DFT results

According to LDA, hexagonal copper monoselenide (-1.2% (0001) biaxial strain) has a volume of 18 Å³ per atom. In the lab, unstrained CuSe (P63/mmc) shows a volume of 19.31 Å³/atom (diffraction). According to GGA-PBE, AuCoFe2 in P4/mmm (-3% (110) biaxial strain) has a volume of 13 Å³ per atom. According to r²SCAN, SnSi7C8 in P3m1 (+1.2% (0001) biaxial strain) has a volume of 11 Å³ per atom. At the r²SCAN level, CaZnO2 in R3m shows a volume of 15 Å³ per atom. According to MACE-MPA-0 (machine-learned potential), Co6FeMn in P4/mmm has a volume of 11 Å³ per atom. According to SevenNet-l3i5 (machine-learned potential), GaAlCu2O4 in P-3m1 has a volume of 11 Å³ per atom. At the r²SCAN level, Zn5Se3Te2 in Imm2 (uniaxial strain ε = +2% along [001]) shows a volume of 25 Å³ per atom. At the GGA-PBEsol level, alpha-zirconium shows a volume of 22 Å³ per atom. When Zr (P63/mmc) is measured, the volume is 23.28 Å³/atom (diffraction). According to r²SCAN, Hg2SSe in P3m1 (-2.4% (0001) biaxial strain) has a volume of 27 Å³ per atom. At the PET-MAD-S 1.6 (machine-learned potential) level, CuPdLa2Sb4 in P-4m2 shows a volume of 25 Å³ per atom. At the PET-OMat-S+D3(BJ) (machine-learned potential) level, Cu2S in Fm-3m shows a volume of 14 Å³ per atom. Measurements on Cu2S (P43212) find a volume of 15.02 Å³/atom (diffraction). At the LDA level, wurtzite cadmium(II) sulfide shows a volume of 24 Å³ per atom. In experiments on it, the volume is 25.12 Å³/atom (diffraction). According to PBE+D3(BJ), MoSTe in P3m1 (+2.4% (0001) biaxial strain) has a volume of 21 Å³ per atom. According to AM05, Ge2ZrSnO6 in P4/mmm has a volume of 13 Å³ per atom. At the CHGNet 0.3.0 (machine-learned potential) level, perovskite WNaO3 shows a volume of 13 Å³ per atom. Measurements on it find a volume of 11.50 Å³/atom (diffraction). At the revPBE level, ScCu2InO4 in P2/m (-1% biaxial strain in the (001) plane) shows a volume of 14 Å³ per atom. At the GFN1-xTB (tight binding) level, Ge4Si5C5 in Cm (uniaxial strain ε = -1.2% along [100]) shows a volume of 15 Å³ per atom. According to SevenNet-l3i5 (machine-learned potential), FeLaS3 in Pm-3m has a volume of 19 Å³ per atom. At the GGA-PBE level, Ga2ZnS2Se2 in Cmm2 shows a volume of 23 Å³ per atom. At the LDA level, Ga3InP3As in P3m1 shows a volume of 22 Å³ per atom. At the GGA-PBE level, Hg4SSeTe2 in P4/mmm shows a volume of 26 Å³ per atom. At the EAM (force field) level, Ni3Fe in C2/m shows a volume of 11 Å³ per atom. Measurements on Ni3Fe (Pm-3m) find a volume of 11.14 Å³/atom (diffraction). According to PET-OMat-S (machine-learned potential), reidite-type hafnium orthosilicate has a volume of 10 Å³ per atom. Experiment gives HfSiO4 (I41/amd) a volume of 10.73 Å³/atom (diffraction). According to LDA, tetragonal strontium dicarbide has a volume of 18 Å³ per atom. Experiment gives it a volume of 19.09 Å³/atom (diffraction).